Calculated properties

Compound; Symmetry; Case; Functional; Remark; Top optical phonon [cm-1]; experimental value
Sr2NbSnO6; P4/mmm, tetragonal; -; PW91; without LO-TO splitting; 659; -
marcasite RuP2; -; -; DFT-LDA; without LO-TO splitting; 515; -
diamond (C); -; -; PET-MAD-S 1.6 (machine-learned potential); without LO-TO splitting; 1264; highest zone-centre phonon 1332 cm⁻¹ (diamond, single crystal, Raman)
SnSi7; Pm; -; DFT-LDA; without LO-TO splitting; 505; -
Rb6AuCuO2; P-6m2; -; MACE-MPA-0 (machine-learned potential); without LO-TO splitting; 314; -
Li2SnN2; P-3m1, trigonal; +3.38% shear strain between [0001] and [1-100]; r2SCAN+rVV10; without LO-TO splitting; 601; -
InGaPSb; P3m1, trigonal; at 1.5 GPa; PET-OMAD-S+D3(BJ) (machine-learned potential); without LO-TO splitting; 349; -
ordered InP0.5Sb0.5; P3m1, trigonal; -; PET-OMAD-S (machine-learned potential); without LO-TO splitting; 289; -
SiGe; P3m1; +3.6% uniaxial strain along [11-20]; GFN1-xTB (tight binding); without LO-TO splitting; 420; Si0.5Ge0.5 (diamond-type random alloy, Fd-3m): highest zone-centre phonon 490 cm⁻¹ (film, 300 K, Raman scattering)
Pb2ZrHfO6; Amm2, orthorhombic; -; MACE-MPA-0 (machine-learned potential); without LO-TO splitting; 737; -
cubic perovskite SrTaO3; -; -; r2SCAN meta-GGA; without LO-TO splitting; 631; -
IrSi2; Fm-3m, cubic; -2.4% uniaxial strain along [001]; PET-OMAD-S (machine-learned potential); without LO-TO splitting; 319; -
PbLiOF; P4/nmm, tetragonal; -; SevenNet-l3i5 (machine-learned potential); without LO-TO splitting; 552; -
RuNi; P4/mmm, tetragonal; +3% uniaxial strain along [100], other dimensions held; DFT-LDA; without LO-TO splitting; 228; -
BaCaHf2O6; P4/mmm, tetragonal; -; MACE-MPA-0+D3(BJ) (machine-learned potential); without LO-TO splitting; 811; -
In2AlP2Sb; Imm2; +1.5% biaxial strain in the (100) plane, other dimensions held; PET-OMAD-S (machine-learned potential); without LO-TO splitting; 360; -
KGdMo2O6; P4/mmm, tetragonal; -; PET-OMat-S (machine-learned potential); without LO-TO splitting; 695; -
Ti3Co3Ge2Si; P-62m, hexagonal; -; MACE-MPA-0 (machine-learned potential); without LO-TO splitting; 402; -
cubic perovskite CsCaCl3; -; -; r2SCAN+rVV10; without LO-TO splitting; 283; -
cubic Ag3PO4; -; -; DFT (PBEsol); without LO-TO splitting; 943; -
B2 CoAl; Pm-3m, cubic; +2.25% uniaxial strain along [001]; PET-MAD-S 1.6 (machine-learned potential); without LO-TO splitting; 347; -
Ta4Nb3C7; R3m; -; PET-OMat-S (machine-learned potential); without LO-TO splitting; 645; -
LiAg2; P2/m, monoclinic; +1.5% uniaxial strain along [010], other dimensions held; DFT-LDA; without LO-TO splitting; 373; -
CdHgZnTe3; P3m1; -; DFT (PBE); without LO-TO splitting; 169; -